fluorite calcium fluoride
functional: DFT-PBEsol
remark: without LO-TO splitting
maximum zone-center phonon frequency (no LO-TO splitting): 320 cm-1
measured: highest zone-centre phonon = 320 cm⁻¹ (fluorite, Raman spectroscopy)

tetragonal Al$_{2}$BAs$_{3}$ (I$\bar{4}$m2), biaxially strained by -1% in the (110) plane
functional: DFT-PBEsol
calculated direct band gap: 0.751 eV

niccolite (nickel arsenide), biaxially strained by -2% in the (0001) plane
functional: DFT (LDA)
average volume per atom: 13.2 Å³/atom
measured: unstrained NiAs (P63/mmc): volume = 14.07 Å³/atom (diffraction)

W2IrAg (Pmm2)
functional: SevenNet-l3i5 (machine-learned potential)
Voigt–Reuss–Hill shear modulus: 62.60 GPa
VRH-averaged elastic modulus E: 174.7 GPa
ν (Hill average): 0.395
longitudinal acoustic velocity (polycrystalline average): 4.547 km s⁻¹
polycrystalline transverse sound velocity: 1.893 km s⁻¹
Θ$_{D}$ (elastic): 253.7 K

hexagonal diamond silicon (P6$_{3}$/mmc)
functional: DFT-PBEsol
average volume per atom: 20.0 Å³/atom
measured: Si (Fd-3m): volume = 20.02 Å³/atom (298 K, diffraction)

zinc blende ZnSe (F$\bar{4}$3m), biaxially strained by -1% in the (001) plane
functional: HSE06@PBE
calculated energy gap: 2.40 eV
measured: unstrained ZnSe (F-43m): band gap = 2.7 eV (bulk)

cubic molybdenum (Im$\bar{3}$m), under uniaxial strain of +2% in the [111] direction
functional: PET-MAD-S 1.6 (machine-learned potential)
average volume per atom: 16.0 Å³/atom
measured: unstrained Mo (Im-3m): volume = 15.58 Å³/atom (diffraction)

α-aluminium fluoride, biaxially strained by +1.5% in the (0001) plane
functional: PET-OMat-S (machine-learned potential)
energy relative to the unstrained structure: 0.774 meV/atom
average of the two in-plane principal stresses (tension taken as positive): 0.519 GPa

cubic ordered K$_{2}$Se$_{0.75}$S$_{0.25}$ (Pm$\bar{3}$m)
functional: PET-OMAD-S (machine-learned potential)
polycrystalline transverse sound velocity: 1.943 km s⁻¹
Θ$_{D}$ (elastic): 196.0 K

half-Heusler hafnium nickel tin (F$\bar{4}$3m)
functional: DFT (r2SCAN)
remark: without LO-TO splitting
maximum zone-center phonon frequency (no LO-TO splitting): 228 cm-1

antifluorite magnesium plumbide
functional: PET-OMAD-S (machine-learned potential)
average volume per atom: 26.5 Å³/atom
measured: volume = 26.38 Å³/atom (293 K, diffraction)

hexagonal YGa$_{2}$ (P6/mmm), biaxially strained by +1.2% in the (0001) plane
functional: AM05
remark: doubtful
energy relative to the unstrained structure: 3.440 meV/atom